First-principles data

compound  space group  case  theory  remark  volume [Å³ per atom]  lab value
CoCuRu2  P4/mmm  -  r2SCAN+rVV10  doubtful  12.4  -
Au2Ga2In  P63/mmc  +2% [0001] uniaxial strain  GGA-PBEsol  -  20.1  -
Hg4Pb2SSe5  P3m1  -  r2SCAN+rVV10  -  31.3  -
HfTaNb4B8  C2/m  +1.5% biaxial strain in the (001) plane  r²SCAN  -  10.8  -
Al6CaCu2Sr  Amm2  -  PET-OMat-S (machine-learned potential)  -  19.8  -
Mg3Se2Sn3Te4  C2/m  +1% [001] uniaxial strain  r²SCAN  -  28.2  -
Y2Sc3GaN6  Pm  -  GGA-PBEsol  -  12.0  -
GaScSi2  P-3m1  -  GGA-PBEsol  -  17.3  -
hafnium nitride  P63/mmc  -  r²SCAN  -  11.6  HfN (Fm-3m): volume 11.53 Å³/atom (diffraction)
Ge4Zr3  Cmcm  -  r²SCAN  -  18.8  -
chalcopyrite BeGeN2  -  -  LDA  -  9.0  -
IrMnPt6  I4/mmm  (001) plane strained biaxially by -1.2%  PET-OMat-S (machine-learned potential)  -  15.2  -
Au2GeS2Se2Sr  P21212  P21212-ordered, unlike-pair fraction 46%  SevenNet-0 (machine-learned potential)  doubtful: it relaxed to a cell whose proportions differ from the given one's by over 8%  30.3  -
Pt8Rh  I4/mmm  -1.5% [001] uniaxial strain  MACE-MPA-0 (machine-learned potential)  -  15.5  -
Al4CuRu  C2/m  -1.5% [100] uniaxial strain  GGA-PBEsol  -  13.8  -
Zn8AlGa  C2/m  -0.5% biaxial strain in the (001) plane  r2SCAN+D4  -  14.5  -
Co7Ru  P-6m2  -  r²SCAN  -  11.2  -
CuGeP3Si  Cm  (100) plane strained biaxially by -1.5%  PET-OMat-S (machine-learned potential)  -  18.5  -
CoMnPtTi  Pmmm  -  LDA  doubtful  12.3  -
B19 MoPt  -  -0.5% [100] uniaxial strain  MS0  -  14.8  -
C7H9N  Fdd2  at 1 GPa  HSE06+D3  -  8.4  C7H9N (Fdd2) at ambient pressure: volume 9.48 Å³/atom (120 K, diffraction)
NbNi5RuW  Pmm2  (001) plane strained biaxially by -1%  GGA-PBEsol  -  12.1  -
ordered Ge1.5Si1.5N4  R3  +1.5% [0001] uniaxial strain  r²SCAN  -  10.5  -
As4In2MgSn  P1  -  PET-MAD-S 1.6 (machine-learned potential)  -  28.1  -
Li3Tl  Fm-3m  -  TM  -  17.5  volume 18.55 Å³/atom (diffraction)
S3Se5Sn3Zr  P3m1  -  r2SCAN+rVV10  -  25.0  -
Ba4I5Sb  Immm  -  GGA-PBEsol  -  46.6  -
Mo2IrAg2Pt3  Pmm2  -  HSE06  -  15.3  -
Cd3BeTe4  R3m  -  HSE06  -  32.1  -
AgAuPt6  P4/mmm  (001) plane strained biaxially by +3%  GGA-PBEsol  -  15.7  -
O4ScW  Cmmm  -  r²SCAN  -  11.6  -
YRhH6  R-3m  -  HSE06  -  8.1  -